Simulation summary

Q: What does r2SCAN give for Sr$_{3}$Pd$_{2}$Cd$_{2}$ (space group Immm, no. 71)?
A: The density of states within about 0.4 eV of the Fermi energy is 0.471 states/eV per atom.

Q: What does r2SCAN give for the (110) LaYAgZn surface (space group P4mm, no. 99) (7.7 Å thick film) (remark: doubtful)?
A: The density of states within about 0.2 eV of the Fermi energy is 0.856 states/eV per atom.

Task: estimate the r2SCAN result for V$_{Hf}$ (q = 0) in ScHfPt$_{6}$ (space group P4/mmm, no. 123) (32-site supercell, all Δμ = 0 relative to the elemental phases) (remark: doubtful: it includes the strain energy of another functional's geometry).
Answer: E$_{form}$ 5.3 eV

Task: estimate the LDA result for the (101) surface of LaNi4Si2 (space group I4/mcm) (5.1 Å film).
Answer: density of states within about 0.2 eV of the Fermi energy 0.787 states/eV per atom

Task: estimate the PBEsol result for a sheet of MnNb2S6.
Answer: cell length a 3.238 Å, lattice parameter b 17.57 Å and thickness between the outermost atoms 3.612 Å

Task: estimate the PBEsol result for stannite Cu2HgSnSe4 (space group I-42m).
Answer: E$_{f}$ -0.3 eV/atom

Task: estimate the rVV10 result for Sb$_{Sn}$ (site 2 of 3) in Sn$_{5}$Te$_{7}$ (space group P-3m1, no. 164) (1 in every 15 substituted).
Answer: density of states within about 0.4 eV of the Fermi energy 0.588 states/eV per atom

Q: What does r2SCAN give for the (100) Nb$_{4}$Ru$_{5}$Ir surface (space group P-1, no. 2) (8.9 Å thick film)?
A: The avg. NN distance r$_{NN}$ is 2.544 Å, the slab thickness d between the centres of the outermost atoms is 7.621 Å and the minimum interatomic distance is 2.414 Å.

Task: estimate the PBEsol result for C$_{i}$ (q = 0) in LuFe$_{4}$Al$_{8}$ (space group I4/mmm, no. 139) (26-atom host supercell).
Answer: density of states within about 0.4 eV of the Fermi energy 0.555 states/eV per atom, electron spin polarization in an energy window around E$_{F}$ -20.19 %, total spin moment m$_{s}$ of the cell 8.286 μB and highest spin magnetic moment among all atomic sites 1.313 μB

Task: estimate the PBEsol result for a (10-10) film of Hf2AlB6 (about 9 Å thick ({11-20} on the underlying hexagonal axes), with Zr for the outermost Hf).
Answer: avg. NN distance r$_{NN}$ 1.956 Å, thickness between the outermost atoms 7.872 Å and substituent–host nearest-neighbor distance in the film 2.501 Å

Task: estimate the PBEsol result for BeCdHgS3 (space group P3m1).
Answer: Debye temperature (elastic) 231.7 K

Task: estimate the HSE06 result for the (001) Hf$_{2}$CuSi$_{4}$ surface (space group Cmcm, no. 63) (3.6 Å thick film).
Answer: density of states within about 0.2 eV of the Fermi energy 0.468 states/eV per atom

Q: What does HLE17 give for MgScIr$_{2}$Ga$_{2}$ (space group P-3m1, no. 164)?
A: The theoretical VBM–CBM gap is 0.0 eV.

Q: What does PBEsol give for the (100) VW$_{2}$GeSi$_{5}$ surface (space group Fmm2, no. 42) (6.8 Å thick film)?
A: The surface energy γ is 2.4 J m⁻².

Q: What does PBEsol give for W$_{Ta}$ in TaNbCAs (space group P6$_{3}$mc, no. 186) (1 in every 8 substituted)?
A: The density of states within about 0.4 eV of the Fermi energy is 0.357 states/eV per atom.

Task: estimate the rVV10 result for Bi$_{2}$SSeI$_{2}$ (space group Pm, no. 6).
Answer: theoretical VBM–CBM gap 1.2 eV

Task: estimate the PBEsol result for Hf$_{Mg}$ in magnesium metagermanate ilmenite (1 in every 8 substituted).
Answer: theoretical maximum bandgap in the neighbourhood of the Fermi energy 2.546 eV and theoretical ε(lowest unoccupied) − ε(highest occupied) 1.202 eV
Experimentally, undoped MgGeO3 (Pbca) has an optical gap of 5.68 eV (polycrystal, 295 K, diffuse reflectance).

Q: What does PET-OMat-S+D3(BJ) (machine-learned potential) give for In$_{Mg}$ in MgCdZn$_{2}$Se$_{4}$ (space group Pmm2, no. 25) (1 in every 4 substituted)?
A: The energy of substitution is 2.0 eV.

Task: estimate the HISS result for Sr$_{3}$Ni$_{4}$Sb$_{4}$ (space group I-42m, no. 121).
Answer: density of states within about 0.4 eV of the Fermi energy 0.357 states/eV per atom

Q: What does HSE06 give for V$_{5}$Al$_{4}$ (space group I4/mmm, no. 139)?
A: The density of states within about 0.4 eV of the Fermi energy is 0.389 states/eV per atom.

Task: estimate the AM05 result for the (100) YBiSe surface (space group P4/nmm, no. 129) (6.3 Å thick film) (remark: doubtful: it includes the strain energy of another functional's geometry).
Answer: surface energy γ 0.7 J m⁻²

Q: What does r2SCAN give for CaBiTeSeBr (space group C2/m)?
A: The reciprocal of the direction-averaged inverse hole effective mass is 1.449 m_e and the ΔE$_{mix}$ vs. C2/m CaBiSe$_{2}$Br and C2/m CaBiTe$_{2}$Br is -1.367 meV atom⁻¹.

Q: What does PBEsol give for Au4C6Se5S (space group P1)?
A: The crystallographic density D$_{x}$ is 7.094 g/cm³, the avg. NN distance r$_{NN}$ is 1.843 Å, the cell length a is 4.455 Å, the lattice parameter b is 8.568 Å, the unit-cell edge length c is 9.134 Å and the average nearest-neighbor distance for sulfur atoms is 1.781 Å.

Q: What does r2SCAN+D3(BJ)-ATM give for Ge$_{O}$ (2-fold site) in palmierite-type Ba$_{3}$Nb$_{2}$O$_{8}$ (space group R-3m, no. 166) (1 in every 32 substituted)?
A: The theoretical ε(lowest unoccupied) − ε(highest occupied) is 1.403 eV.

Q: What does PBEsol+DMFT give for Zn$_{V}$ in Ni$_{3}$V$_{2}$O$_{8}$ (nickel orthovanadate) (space group Cmce, no. 64) (1 in every 4 substituted)?
A: The maximum PM-phase persistent d-shell moment is 1.797 μB and the maximum equal-time d-shell moment is 1.859 μB.

Q: What does HISS give for the (11-20) YAgSe$_{2}$ surface (space group P-3m1, no. 164) (4.0 Å thick film)?
A: The electron affinity is 3.6 eV.

Q: What does PET-OMat-S (machine-learned potential) give for Lu$_{Gd}$ in GdTaO$_{4}$ (gadolinium tantalate) (space group P2/c, no. 13) (1 in every 4 substituted)?
A: The energy of substitution is -0.2 eV.

Q: What does rev-vdW-DF2 give for the (0001) surface plane of Au (gold) (space group R-3m, no. 166) (4.8 Å thick film) (remark: doubtful: it includes the strain energy of another functional's geometry)?
A: The surface energy γ is 1.0 J m⁻².
Experimentally, Au (Fm-3m) has a mean surface energy of 1.4 J/m² (solid-vapor).

Q: What does r2SCAN give for the (100) CaInAs surface (space group P4/nmm, no. 129) (12.5 Å thick film)?
A: The avg. NN distance r$_{NN}$ is 2.678 Å, the slab thickness d between the centres of the outermost atoms is 10.74 Å and the minimum interatomic distance is 2.524 Å.

Q: What does r2SCAN give for a thin (100)-oriented layer of LaAgAsF (roughly 8 angstroms thick, using the ordered phase's crystallographic axes, outermost fluorine atoms replaced by bromine)?
A: The electron affinity is 4.2 eV.

Q: What does r2SCAN+D4 give for the (11-20) surface of CdZn2S2Se (space group R3m) (5.9 Å film)?
A: The electron affinity is 3.6 eV.

Task: estimate the r2SCAN+D3(BJ) result for V$_{Zn}$ (q = 0) (site 2 of 4) in ZnSe (zinc selenide) (space group R3m, no. 160) (in the selenium-rich limit, using a cell of 32 atoms) (remark: doubtful: it includes the strain energy of another functional's geometry).
Answer: E$_{form}$ 2.1 eV